LiAlMn4Se8 (#216) | SevenNet-l3i5 (machine-learned potential) (remark: not the ground state) | ΔHf: -0.60 eV per atom
Hf5Al2C3 (#166), biaxially strained by -3.6% in the (0001) plane, cell otherwise fixed | DFT (PBE) | average nearest-neighbor distance ⟨dNN⟩: 2.363 Å | distance from carbon to the closest atom in its first coordination shell: 2.189 Å | maximum first-shell C–neighbour separation r_max: 2.296 Å
Na2O (#224) | DFT (PBEsol) | volume per atom: 20.9 Å³ per atom [experimental value: Na2O (Fm-3m): volume = 14.25 Å³/atom (diffraction)]
Ga4TeSe2S (#156) | SevenNet-l3i5+D3(BJ) (machine-learned potential) | ΔHf: -0.51 eV per atom
CdZrCSe (#156), uniaxial strain ε = -2% along [0001] | r2SCAN meta-GGA | volume per atom: 22.6 Å³ per atom
Ag2CuSn (#6) | rev-vdW-DF2 | DOS within ~0.4 eV of EF: 0.257 states/eV per atom
LiAgH2 (#166) | DFT (PBEsol) | calculated Eg: 0.52 eV
Mg2CdZnO4 (P4/mmm), -3% biaxial strain in the (001) plane | SevenNet-l3i5 (machine-learned potential) (remark: without LO-TO splitting) | highest optical phonon frequency at Γ: 617 1/cm
GeSb2S4, 2D form | PBE0@PBE (remark: doubtful) | conduction band minimum below the vacuum level: 5.53 eV
rutile GeO2 (#136) | LDA (VWN) | calculated Eg: 1.10 eV [experimental value: band gap = 4.68 eV (rutile)]
In2NAs (R3m), +3% biaxial strain in the (11-20) plane, other dimensions held | DFT (PBE) | DOS within ~0.2 eV of EF: 0.221 states/eV per atom | strain-induced change in total energy: 18.11 meV per atom | average in-plane stress (tensile positive): 4.069 GPa
MgCdHgSe3 (#156) | DFT (PBEsol) | minimum optical phonon frequency ω_min at the Γ point (imaginary modes negative): 23.40 1/cm
MoSeTe, 2D form, uniaxial strain εxx = +1.5%, x ∥ shortest lattice vector | HSE06@PBE (remark: doubtful) | ionization energy: 4.93 eV
beta-KBiS2 | DFT (PBE) | ΔHf: -0.80 eV per atom
YAl2Si2 (#164), pressure: 8 GPa | optB88-vdW (remark: without LO-TO splitting) | highest optical phonon frequency at Γ: 416 1/cm
Ga5InAs6 (P3m1) | DFT-LDA | ΔHf: -0.30 eV per atom
InGa2Al5N8 (#111), -1% biaxial strain parallel to (001) | DFT (PBE) | out-of-plane strain normal to (001): 1.085 %
TaNbCN (#166), R-3m ordering, 38% unlike pairs | DFT (PBEsol) | ΔHf: -0.95 eV per atom
CaCl2-type CaBr2 (#58), uniaxial strain ε = -0.5% along [010] | DFT (PBEsol) | volume per atom: 31.9 Å³ per atom [experimental value: unstrained CaBr2 (Pnnm): volume = 32.74 Å³/atom (diffraction)]
Co6OF11 (#38) | PBE+U | largest on-site spin moment: 3.050 μB
Ag2In (P63/mmc), at 5 GPa | DFT (PBE) | volume per atom: 18.6 Å³ per atom
ordered Hg0.5Cd0.5Te (#186), in the HgZnTe2 lattice | r2SCAN+rVV10 | calculated Eg: 0.31 eV
Cs2PNO6 (Pm) | DFT (PBEsol) | ρ: 3.021 g cm⁻³ | average nearest-neighbor distance ⟨dNN⟩: 1.702 Å | lattice parameter along the a axis: 5.087 Å | lattice constant b: 6.000 Å | lattice parameter c: 7.681 Å | β (conventional cell): 107.5 deg
AlAsO4 (#154) | HSE06@PBE | calculated Eg: 6.00 eV
In2B5P2Sb5 (#8) | DFT (PBEsol) | DOS within ~0.4 eV of EF: 0.210 states/eV per atom
ordered In0.5Ga0.5N (#156) | PET-MAD-S 1.6 (machine-learned potential) | volume per atom: 13.4 Å³ per atom
MgZn4S4Se (R3m), +4.5% uniaxial strain along [0001], other dimensions held | DFT (PBE) | orientationally averaged effective hole mass (harmonic average): 0.569 mₑ | strain-induced change in total energy: 15.16 meV per atom | uniaxial stress (tension positive): 5.038 GPa
Bi2Sc4SeTe8 (#8) | r2SCAN+rVV10 | orientationally averaged effective hole mass (harmonic average): 0.458 mₑ
Pt2CuAl5 (Pm) | rSCAN | DOS within ~0.2 eV of EF: 0.258 states/eV per atom
marcasite-type FeP2 | WC | average electron effective mass: 1.18 mₑ
MgSiN2 (P3m1) | DFT (PBE) | bulk modulus K: 148 GPa [experimental value: MgSiN2 (Pna21): bulk modulus = 184 GPa (powder)]
cubic SrSnO3 (Pm-3m) | DFT-LDA | volume per atom: 12.9 Å³ per atom [experimental value: SrSnO3 (Pnma): volume = 13.13 Å³/atom (diffraction)]